| Crystal | Symmetry | System | experiment | Theory | Mean atomic volume [Å3/atom] |
|---|---|---|---|---|---|
| rhombohedral BaTiO3 | R3m | - | volume 12.84 Å³/atom (diffraction) | r2SCAN | 13 |
| PbH$_{2}$CdO$_{2}$Cl$_{2}$ | P3m1 | - | - | r2SCAN | 17 |
| MoPt$_{2}$Zn | P4/mmm | - | - | HSE06 | 15 |
| Ta$_{2}$Ru$_{2}$PtCo$_{3}$ | C2/m | - | - | HISS+SOC | 13 |
| HfNb$_{2}$Te$_{6}$ | P$\bar{3}$1m | - | - | vdW-DF-cx | 26 |
| Pb$_{2}$TeSe$_{4}$S$_{2}$ | C2 | - | - | LDA | 24 |
| WAlO$_{4}$ | Cmmm | -4.5% uniaxial strain parallel to [001] | unstrained WAlO4 (C2/m): volume 9.78 Å³/atom (diffraction) | PBEsol | 10 |
| Ta$_{3}$MoGe$_{2}$C$_{2}$ | P3m1 | - | - | LDA | 14 |
| Yb$_{6}$LuScO$_{2}$ | Fm$\bar{3}$m | - | - | MACE-MPA-0 (machine-learned potential) | 25 |
| Ag$_{2}$AuSbTe$_{4}$ | I$\bar{4}$2m | - | - | r²SCAN+SOC | 33 |
| YRu | Pm$\bar{3}$m | - | - | r2SCAN | 20 |
| RbMgAuSe$_{2}$ | Cmme | - | - | PBEsol | 27 |
| Cu$_{2}$CdPbTe$_{4}$ | I$\bar{4}$2m | - | - | PBEsol | 30 |
| Cd$_{4}$HgTe$_{5}$ | R3m | - | - | Stillinger-Weber (force field) | 34 |
| V3Mo3Ni2 | R32 | - | - | PET-OMat-S (machine-learned potential) | 14 |
| rhombohedral graphite (C) | - | ε$_{biax}$ = -1.2% in the (0001) plane | unstrained C (R-3m): volume 8.74 Å³/atom (diffraction) | LDA | 8 |
| RbAg$_{2}$AuS$_{2}$ | C2/m | - | - | r2SCAN | 28 |
| KRbI2O6 | Pm | - | - | MACE-MPA-0 (machine-learned potential) | 19 |
| zinc blende AlAs | F$\bar{4}$3m | ε$_{biax}$ = +2% in the (111) plane | unstrained AlAs (F-43m): volume 22.67 Å³/atom (diffraction) | PBEsol+D4 | 23 |
| LaSc$_{2}$NO$_{2}$ | P$\bar{3}$m1 | - | - | PBEsol | 13 |
| Ba$_{3}$SnS$_{4}$O | R3m | - | - | PBEsol+U | 29 |
| PdAuIn | Imma | - | - | r2SCAN | 21 |
| CaBrF | F$\bar{4}$3m | - | - | PET-MAD-S 1.6 (machine-learned potential) | 22 |
| InAl2PAs2 | I-4m2 | at 2 GPa | - | GFN1-xTB (tight binding) | 23 |